Computed values

crystal; space group; case; functional; remark; result; expt.
WRe3S4Te4; R3m; -; GGA-PBEsol; -; calculated energy band gap 0.0 eV; -
In3TeSeS; -; sheet; rSCAN; -; EA 4.3 eV; -
PtNi3Si4; R3; -4.5% isotropic strain within the (0001) plane; GGA-PBEsol; -; "unit cell dimension a 6.209 angstrom; length of lattice vector c 8.441 angstrom; density 8.546 g/cm^3; mean NN distance 2.365 angstrom; shortest bond length from Pt to its first coordination sphere 2.416 angstrom; lattice strain perpendicular to the (0001) planes 6.612 %"; -
WMoO6; Pmma; -; GGA-PBE; -; largest O–ligand distance in the first coordination shell 1.913 angstrom; -
PbGe3; P-4m2; -; LDA; -; "density of states N(E) averaged over approximately EF ± 0.2 eV 0.132 states/eV per atom; polycrystalline shear modulus in the Voigt-Reuss-Hill approximation 35.28 GPa; modulus of elasticity (Hill average) 87.69 GPa; elastic tensor component C11 107.7 GPa; elastic tensor component C12 24.51 GPa; elastic tensor component C13 38.84 GPa"; -
FeCoNi; P3m1; +3% strain along [0001], no Poisson relaxation; GGA-PBE; -; net magnetic moment μ 1.6 μB/atom; unstrained Fe0.333Co0.333Ni0.333 (alloy, Fm-3m): saturation moment per atom = 1.702 μB (5 K, SQUID magnetometry)
Pt2CoNiSi4; Pm; -; LDA; -; electronic DOS g(EF) 0.290 states/eV per atom; -
cuprous oxide; Pn-3m; -; PET-MAD-S 1.6 (machine-learned potential); -; cell volume per atom 13 Å3/atom; volume = 12.96 Å³/atom (diffraction)
PbSi3C4; P3m1; -; GGA-PBEsol; -; lowest optical-branch frequency at the BZ center (negative for an imaginary mode) 89.30 cm⁻¹; -
2H-SiC; P63mc; +0.5% uniaxial strain along [0001]; Vashishta (force field); -; cell volume per atom 10 Å3/atom; unstrained SiC (P63mc): volume = 10.34 Å³/atom (diffraction)
K2NiAs2O7; P21212; -; PBE+U; -; "unit cell dimension a 8.247 angstrom; lattice parameter b 8.509 angstrom; length of lattice vector c 5.830 angstrom"; -
ZrBr4; P2/c; -; PBE+D3(BJ); -; calculated energy band gap 2.7 eV; -
PbAl2ZrO6; P4/mmm; at 16 GPa; r²SCAN; -; calculated lowest direct band-gap energy E_dir 3.159 eV; -
RbCdGeAs2; P-1; -3.6% uniaxial strain along [100]; GGA-PBE; -; "largest Cd–ligand distance in the first coordination shell 3.267 angstrom; strain averaged over the two transverse directions 0.744 %"; -
Ca3AsBi; Pm-3m; -; WC; -; cell volume per atom 32 Å3/atom; -
Hg2SeTe; P3m1; +1% uniaxial strain along [11-20]; GGA-PBEsol; without LO-TO splitting; highest Γ-point phonon frequency 160 cm⁻¹; -
HfTa3N4; R-3m; -; GGA-PBEsol; -; "density 15.11 g/cm^3; mean NN distance 2.195 angstrom; unit cell dimension a 3.114 angstrom; length of lattice vector c 30.53 angstrom; mean distance d_avg of the 6 nearest atoms from the Ta site 2.195 angstrom"; -
Cr3MnSe4; P2/m; -; LDA; not the ground state; net magnetic moment μ 1.7 μB/atom; -
β-Ge3N4; P63/m; -3.6% biaxial strain in the (0001) plane, other dimensions held; GGA-PBEsol; -; "lowest optical-branch frequency at the BZ center (negative for an imaginary mode) 31.58 cm⁻¹; average high-frequency dielectric constant 4.974"; -
Hf3NbN4; R-3m; -; rSCAN; doubtful: it includes the strain energy of another functional's geometry; E_form -1.8 eV per atom; -
Pd3AuCu4; Pmm2; -1% uniaxial strain along [001]; GGA-PBE; doubtful: the k-mesh, or the interpolation on it, may be too coarse; density of states N(E) averaged over approximately EF ± 0.2 eV 0.418 states/eV per atom; -
Ge2HfZrO6; I4mm; at 6 GPa; r²SCAN; -; me* 0.48 mₑ; -
tin dioxide; P3221; -; r²SCAN; -; me* 0.33 mₑ; SnO2 (P42/mnm): electron mass = 0.3 m_e (density-of-states)
WMoCuAl5; P4/mmm; +0.8% biaxial strain in the (001) plane; PW91; -; "total energy per atom referenced to zero strain 2.065 meV/atom; average in-plane normal stress (+ tensile, − compressive) 2.755 GPa"; -
Zr4GeBi7; Pm; -; r²SCAN; -; E_form -0.3 eV per atom; -
BaSrGa8; C2/m; uniaxially strained by -1% along [100]; GGA-PBE; -; "density of states N(E) averaged over approximately EF ± 0.2 eV 0.260 states/eV per atom; total energy per atom referenced to zero strain 0.468 meV/atom; uniaxial stress (tension positive) -0.674 GPa"; -
VNiGeSi; Pm; -; SevenNet-0 (machine-learned potential); -; lowest optical-branch frequency at the BZ center (negative for an imaginary mode) 89.51 cm⁻¹; -
InBSb2; R3m; -; PET-MAD-S 1.6 (machine-learned potential); -; lowest optical-branch frequency at the BZ center (negative for an imaginary mode) 50.61 cm⁻¹; -
SnZnO2; P4mm; pressure: 6 GPa; HSE06@PBE; -; calculated energy band gap 1.0 eV; -
La2Pt2O7; Fd-3m; -; GGA-PBEsol; -; "unit cell dimension a 10.48 angstrom; density 8.997 g/cm^3; mean NN distance 2.106 angstrom"; -
greenockite (cadmium sulfide); -; +2% isotropic strain within the (0001) plane; LDA (VWN); -; calculated energy band gap 0.9 eV; unstrained CdS (P63mc): band gap = 2.45 eV (298 K)
WMo3Te8; Pmm2; +2% strain along [001], no Poisson relaxation; rev-vdW-DF2; doubtful; "directional harmonic mean hole mass ⟨1/mh*⟩⁻¹ 1.406 mₑ; total energy per atom referenced to zero strain 3.717 meV/atom"; -